1. SnGeO<sub>4</sub> (#65), +0.8% [100] uniaxial strain: HSE06@PBE computed direct band gap 2.290 eV
2. InScN<sub>2</sub> (#8), +2.4% [001]/[010] shear strain: r2SCAN+rVV10 computed direct band gap 1.782 eV
3. aluminum tantalate (#30): HSE06@PBE computed direct band gap 5.859 eV
4. Sn<sub>2</sub>InKO<sub>6</sub> (#123), at 5 GPa: DFT-r2SCAN computed direct band gap 1.369 eV
5. InGa4AlP6 (Cm), +0.5% biaxial strain in the (100) plane: HSE06@PBE computed direct band gap 2.141 eV
6. Mo2SSeTe2 (P3m1): r2SCAN+rVV10 computed direct band gap 0.233 eV
7. α-quartz germanium dioxide (#154), +1.5% [1-100] uniaxial strain: HSE06@PBE computed direct band gap 5.322 eV [expt.: unstrained GeO2 (hexagonal, quartz type, P3121): band gap = 6.6 eV]
8. rhombohedral aluminum carbide (#166): GW (G₀W₀@PBEsol) computed direct band gap 2.849 eV
9. Al4TeSeS2, sheet: WC computed direct band gap 1.350 eV
10. SnZrBa<sub>2</sub>O<sub>6</sub> (#225), with the lattice vectors of Ba<sub>2</sub>TiSnO<sub>6</sub>: RPBE computed direct band gap 4.414 eV [expt.: unstrained BaZr0.5Sn0.5O3 (alloy, Pm-3m): band gap = 4.2 eV (UV-vis diffuse reflectance at room temperature)]
11. SnHfO<sub>4</sub> (#13), (010) biaxial strain, ε = -3.6%: mBJ computed direct band gap 4.995 eV
12. ZnCdMg<sub>2</sub>O<sub>4</sub> (#12), +2% biaxial strain parallel to (100), zero out-of-plane strain: HSE06+D3(BJ)-ATM computed direct band gap 2.825 eV
13. PbZrBa<sub>2</sub>O<sub>6</sub> (#123), (001) biaxial strain, ε = +3%: HSE06@PBE computed direct band gap 1.673 eV
14. AlGaN<sub>2</sub> (#156): DFT-PBE computed direct band gap 2.287 eV
15. AgNaIBr (#160): HSE06@PBE computed direct band gap 3.122 eV
16. NbTaK<sub>2</sub>O<sub>6</sub> (#123): PBEsol0 computed direct band gap 4.001 eV